Calculated properties

orthorhombic MoW2TaSe8 (Pmm2, No. 25), neutral Se vacancy (site 3 of 4), pure-element reservoirs, 24-atom supercell by optB88-vdW (remark: doubtful: it includes the strain energy of another functional's geometry) -> E_f 2.47 eV
rhombohedral CrCuS2 (R3m, No. 160), (11-20) face, film 5.2 angstroms in thickness by PBEsol -> specific surface energy 0.78 J/m2
rhombohedral ordered AlP0.75As0.25 (R3m, No. 160), neutral Al-on-P antisite (site 2 of 3), calculated in a cell of 32 atoms by PBE (remark: doubtful) -> net spin magnetization integrated over the cell 0.218 μB, maximum spin magnetic moment on a single atom 0.022 μB
monoclinic Cd2ZnMg3Te6 (Cm, No. 8) by r2SCAN -> unit-cell parameter a 7.881 Å, b 13.66 Å, lattice constant c 7.868 Å, ρ_calc 4.693 g/cm3, nearest-neighbor distance averaged over all atoms 2.741 Å, lattice parameter β (conventional cell) 109.5 °
tetragonal Be4AgLi3P4 (I4mm, No. 107), neutral Be-on-P antisite (site 3 of 3), pure-element reservoirs, 24-atom supercell by PBEsol+D3 (remark: doubtful: it includes the strain energy of another functional's geometry) -> E_f 2.83 eV
orthorhombic TiO2 (Pnma, No. 62), (001) face, film 13.5 angstroms in thickness by PBEsol+U -> ionization potential (IP) 6.19 eV; vs experimental value: TiO2 (P42/mnm): ionisation energy 7.57 eV (single crystal, (001) face, UPS work function plus XPS valence-band edge)
tetragonal InY3N4 (I4/mmm, No. 139), Ga on the In site, 1 of 4 replaced by PBEsol -> calculated maximum gap around the Fermi energy 0.843 eV, calculated gap between the highest occupied and lowest unoccupied levels 0.843 eV
HfTiO4 (P2/c), (001) surface, 5.1 Å film by WC -> calculated band gap 2.87 eV; vs experimental value: HfTiO4 (orthorhombic, Pbcn): optical gap 3.42 eV (nanostructure, nanocrystalline sputtered film, allowed indirect transition, optical transmission)
HfZr3C4 (Cmmm) by PBEsol -> D(E) averaged from about 0.4 eV below to about 0.4 eV above E_F 0.163 states/eV per atom
Mo by PBE -> unit-cell parameter a 3.161 Å, ρ_calc 10.09 g/cm3, nearest-neighbor distance averaged over all atoms 2.737 Å, mean separation ⟨d⟩ between molybdenum and its 8 closest neighbors 2.737 Å; vs experimental value: a = 3.147 Å (bcc, high-purity compact metal), density 10.2 g/cm³ (bc cubic, 293 K)
rhombohedral ordered Sn0.5Si0.5C (R3m, No. 160), (11-20) face, film 10.0 angstroms in thickness by PET-OMat-S (machine-learned potential) -> specific surface energy 1.75 J/m2
orthorhombic Zn4MgSeTe4 (Imm2, No. 44), (100) face, film 4.4 angstroms in thickness by PBE -> electron affinity (EA) 3.58 eV
D019 Co3Nb, (0001) face, film 8.3 angstroms in thickness by PBE -> work function Φ 4.97 eV
Li6La2C2SeS (Cm) by PBE -> enthalpy of formation -0.61 eV/atom
tetragonal ordered Ga0.8Al0.2N (I-4, No. 82), (100) face, film 7.1 angstroms in thickness by PBEsol -> electron affinity (EA) 5.69 eV
monoclinic ordered Si0.5Sn0.5 (Cm, No. 8) by LAK -> D(E) averaged from about 0.4 eV below to about 0.4 eV above E_F 0.104 states/eV per atom
orthorhombic ordered SnS1.5Te0.5 (Ima2, No. 46), Sb on the Sn site (next to 4 S and 2 Te), 1 of 8 replaced by LDA (remark: doubtful: it includes the strain energy of another functional's geometry) -> substitution energy 0.54 eV
tetradymite-type Bi2Se2Te, free-standing 2D crystal, number of layers: 2 by PET-MAD-S 1.6+D3(BJ) (machine-learned potential) -> energy of cleavage 0.35 J/m2
rhombohedral GeSb2Se2Te2 (R3m, No. 160) by LDA -> volume per atom 27.4 Å³/atom
trigonal ordered In0.5Al0.5P (P3m1, No. 156), neutral Al vacancy, calculated in a cell of 36 atoms by PBEsol -> mean outward NN displacement Δr around the defect -0.143 Å, largest displacement of a host atom 0.603 Å
hcp Ag (P63/mmc), (0001) surface, 9.6 Å film by r2SCAN (remark: doubtful: it includes the strain energy of another functional's geometry) -> specific surface energy 0.89 J/m2; vs experimental value: Ag (Fm-3m): mean surface energy 1.086 J/m²
beta-GaN, (110) face, film 8.0 angstroms in thickness by PBEsol (remark: doubtful: it includes the strain energy of another functional's geometry) -> specific surface energy 2.02 J/m2
hexagonal InY2 (P6_3/mmc, No. 194) by vdW-DF-C09 -> volume per atom 27.2 Å³/atom; vs experimental value: volume 28.26 Å³/atom (diffraction)
KO3Br, thin (11-20)-oriented layer, around 12 angstroms thick, outermost oxygen swapped out for selenium by optB88-vdW -> electron affinity (EA) 3.78 eV
rhombohedral ordered Hf0.2Ti0.8N (R-3m, No. 166), C on the N site (site 2 of 3), 1 of 20 replaced by r2SCAN -> substitution energy 1.50 eV
triclinic Ta2ScYO8 (P1, No. 1) by PBEsol -> ρ_calc 7.473 g/cm3, nearest-neighbor distance averaged over all atoms 1.966 Å, unit-cell parameter a 5.095 Å, b 5.150 Å, lattice constant c 5.329 Å, mean separation ⟨d⟩ between scandium and its 7 closest neighbors 2.186 Å
tetragonal InScY2N4 (I4/mmm, No. 139), (100) face, film 11.9 angstroms in thickness by BLYP (remark: doubtful: it includes the strain energy of another functional's geometry) -> specific surface energy 0.63 J/m2
trigonal SnSi2 (P3m1, No. 156) by r2SCAN+D3(BJ) -> calculated band gap 0.34 eV
rhombohedral In3AlN2P2 (R3m, No. 160) by LDA -> ρ_calc 5.268 g/cm3, nearest-neighbor distance averaged over all atoms 2.134 Å, unit-cell parameter a 7.368 Å, lattice constant c 18.56 Å, mean nearest-neighbor distance d_NN(Al) 1.932 Å, mean nearest-neighbor distance d_NN(In) 2.195 Å
tetragonal TiHfZr2Ba4O12 (I4mm, No. 107), N on the O site (site 5 of 5), doped with 8.33% nitrogen by mBJ -> net spin magnetization integrated over the cell 1 μB, maximum spin magnetic moment on a single atom 0.552 μB
orthorhombic Cu2SrO3 (Pmmn, No. 59) by AM05 -> D(E) averaged from about 0.4 eV below to about 0.4 eV above E_F 0.314 states/eV per atom
CuAu-I ordered In0.5Ga0.5As, neutral In-on-Ga antisite, calculated in a cell of 32 atoms by PBEsol -> mean outward NN displacement Δr around the defect 0.128 Å, largest displacement of a host atom 0.128 Å